- intermetallic Mn2FeGa (space group P4/mmm, #123): r²SCAN (remark: doubtful: it relaxed to a cell whose proportions differ from the given one's by over 8%) magnetization M 2.31 μB per atom; vs observed: Mn2FeGa (tetragonal Heusler (D0_22-type), I4/mmm): saturation moment per atom 0.1775 μB (5 K, magnetometry)
- rubidium lanthanum rhenium nitride (Rb2LaReN4) (space group I-4, #82): r²SCAN mean atomic volume 21.5 Å3/atom
- Fe2SiSe (space group Cmcm, #63): r²SCAN mean atomic volume 14.6 Å3/atom
- intermetallic MnCu5 (space group Amm2, #38): HSE06 (remark: not the ground state; doubtful: it includes the strain energy of another functional's geometry) ΔEf 0.05 eV atom⁻¹
- MgLa2CN (space group Cmmm), 1 + 1 superlattice: revTPSS electronic DOS in a window of about ±0.4 eV centered on the Fermi energy 0.470 states/eV per atom
- RuC2 (space group Pmmn): PBEsol theoretical band gap Eg 0.00 eV
- tantalum niobium sulfide (TaNbS4) (space group P-3m1, #164), 2 + 2 superlattice: LDA+SOC electronic DOS in a window of about ±0.4 eV centered on the Fermi energy 0.505 states/eV per atom
- vanadium tungsten carbide (VWC2) (space group Imm2, #44): PBEsol mean atomic volume 9.7 Å3/atom
- intermetallic YRh (space group P6_3/mmc, #194): r²SCAN mean atomic volume 22.1 Å3/atom; vs observed: YRh (Pm-3m): volume 19.77 Å³/atom (diffraction)
- HfSeTe (space group P-3m1, #164): rev-vdW-DF2 electronic DOS in a window of about ±0.4 eV centered on the Fermi energy 0.242 states/eV per atom
- palladium nickel platinum silicide (Pd2NiPtSi2) (space group P-4m2, #115), 1 + 1 superlattice: MACE-MPA-0 (machine-learned potential) mean atomic volume 14.1 Å3/atom
- intermetallic Li4Ag (space group I4/m, #87): PET-MAD-S 1.6 (machine-learned potential) mean atomic volume 17.2 Å3/atom
- GaAlS2Te (space group Imm2, #44), 1 + 1 superlattice: DSH theoretical band gap Eg 3.40 eV
- L12 SnNi3 (space group Pm-3m, #221): PET-OMat-S (machine-learned potential) ΔEf -0.18 eV atom⁻¹; vs observed: SnNi3 (P63/mmc): formation enthalpy -97.3 kJ/mol (298 K)
- Ti2Pt (space group I4/mmm): HSE06 electronic DOS in a window of about ±0.4 eV centered on the Fermi energy 0.443 states/eV per atom
- Zn2Sn2PBi2Sb (space group P1, #1): PET-OMat-S (machine-learned potential) ΔEf 0.00 eV atom⁻¹
- intermetallic SrPd2Al (space group Pmmn, #59): MACE-MPA-0 (machine-learned potential) bulk elastic modulus 47 GPa
- zirconium selenide (ZrSe2) (space group R3m, #160): GFN1-xTB (tight binding) (remark: doubtful: it relaxed to a cell whose proportions differ from the given one's by over 8%) bulk elastic modulus 46 GPa
- intermetallic LaPdAlGa (space group C2/m, #12), 2 + 2 superlattice: PET-MAD-S 1.6 (machine-learned potential) mean atomic volume 21.6 Å3/atom
- intermetallic Sc3Pt2 (space group P-3m1, #164): WC electronic DOS in a window of about ±0.4 eV centered on the Fermi energy 0.608 states/eV per atom
- CeSeCl (space group P4/nmm, #129): WC theoretical band gap Eg 0.00 eV
- Ti4CrWAl4 (space group P4/m): r²SCAN ΔEf -0.21 eV atom⁻¹
- Sr2FeCuO4 (space group C2/m), 2 + 2 superlattice: PBEsol+SOC (remark: not the ground state) largest local spin magnetic moment μ_spin 2.589 Bohr magnetons, maximum absolute site-resolved orbital moment m_orb 0.008 Bohr magnetons
- intermetallic ScTiAu2 (space group Pmm2, #25), 3 + 3 superlattice: r²SCAN magnetization M 0.31 μB per atom